Computed values

| Compound | Symmetry | Case | Functional | Remark | Highest zone-center phonon [cm-1] | expt. |
|---|---|---|---|---|---|---|
| hexagonal-diamond Ge | P63/mmc | - | PBE | without LO-TO splitting | 283 | highest zone-centre phonon = 299 cm⁻¹ (4-layer polytype, powder, Raman) |
| BaTaAsO2 | P4/mmm | - | SevenNet-l3i5 (machine-learned potential) | without LO-TO splitting | 340 | - |
| TiS2 | - | 2D form | PET-OMAD-S (machine-learned potential) | without LO-TO splitting | 370 | - |
| CdHgSe2 | P3m1 | uniaxially strained by +1.5% along [1-100] | PET-OMat-S (machine-learned potential) | without LO-TO splitting | 168 | - |
| rutile HfO2 | P4_2/mnm | - | optB86b-vdW | without LO-TO splitting | 795 | HfO2 (monoclinic, P21/c): highest zone-centre phonon = 774 cm⁻¹ (highest Raman-active mode, Raman spectroscopy) |
| GaVO4 | P-42_1m | - | PBEsol | without LO-TO splitting | 846 | - |
| CdHgSeTe | P3m1 | uniaxially strained by -1.5% along [0001] | PET-OMAD-S (machine-learned potential) | without LO-TO splitting | 162 | - |
| Al2NP | P3m1 | - | PET-OMAD-S (machine-learned potential) | without LO-TO splitting | 655 | - |
| MgCd2Zn2S5 | R3m | at 6 GPa | PBE | without LO-TO splitting | 416 | - |
| Mg2ZnO3 | P-3m1 | uniaxially strained by +1.6% along [0001] | PBEsol | without LO-TO splitting | 605 | - |
| WSSe | - | 2D form, biaxially strained in plane by -1% | SevenNet-0 (machine-learned potential) | without LO-TO splitting | 391 | - |
| α-LiAlO2 | R-3m | uniaxially strained by -0.5% along [0001] | PET-OMat-S (machine-learned potential) | without LO-TO splitting | 698 | - |
| ZrSi5N8 | I-4 | - | GFN1-xTB (tight binding) | without LO-TO splitting | 839 | - |
| Li2La2Si3O10 | I4/mmm | - | MACE-MPA-0 (machine-learned potential) | without LO-TO splitting | 1047 | - |
| Mn3AsC | Pm-3m | - | MACE-MPA-0 (machine-learned potential) | not the ground state; without LO-TO splitting | 555 | - |
| Ba2OCl2 | Ibam | - | MACE-MPA-0 (machine-learned potential) | without LO-TO splitting | 402 | - |
| Ti3Ag5 | P4/mmm | - | PET-OMat-S (machine-learned potential) | without LO-TO splitting | 213 | - |
| ScGa5N6 | Cm | - | MACE-MPA-0 (machine-learned potential) | without LO-TO splitting | 669 | - |
| SnGeO4 | I4_1md | -1.5% isotropic strain within the (001) plane | PBEsol | without LO-TO splitting | 826 | - |
| rock salt CdO | - | P = 12 GPa | PBE | without LO-TO splitting | 299 | CdO (rocksalt, Fm-3m) at ambient pressure: highest zone-centre phonon = 262 cm⁻¹ (infrared measurements) |
| VTiC2 | P4/mmm | - | LDA | without LO-TO splitting | 708 | - |
| PdRuGe | P6_3/mmc | - | MACE-MPA-0 (machine-learned potential) | without LO-TO splitting | 248 | - |
| Zn2SnSiO6 | R3 | - | rigid-ion Morse (force field) | without LO-TO splitting | 835 | - |
| GaAlNP | P3m1 | - | PET-OMAD-S (machine-learned potential) | without LO-TO splitting | 656 | - |
| NiAl5 | C2/m | - | EAM (force field) | without LO-TO splitting | 401 | - |
| V4Ni4GaSi3 | P-43m | - | MACE-MPA-0 (machine-learned potential) | without LO-TO splitting | 329 | - |
| HfMo | Pm-3m | - | r²SCAN | without LO-TO splitting | 179 | - |
| SnSi5 | Imm2 | P = 1.5 GPa | MACE-MPA-0 (machine-learned potential) | without LO-TO splitting | 436 | - |
| LaTaO4 | P2/c | uniaxially strained by -1% along [001] | PET-OMat-S (machine-learned potential) | without LO-TO splitting | 767 | unstrained LaTaO4 (P21/c): highest zone-centre phonon = 832 cm⁻¹ (polycrystal, 97.5% dense, infrared reflectivity fit) |
| ScNaInHg | P4/nmm | - | PBE | without LO-TO splitting | 220 | - |
| rock salt TiN | Fm-3m | +1.5% uniaxial deformation along [111], cell otherwise fixed | PBEsol | without LO-TO splitting | 521 | - |
| Rb2S | Fm-3m | on the lattice of K2S | PBE | without LO-TO splitting | 178 | - |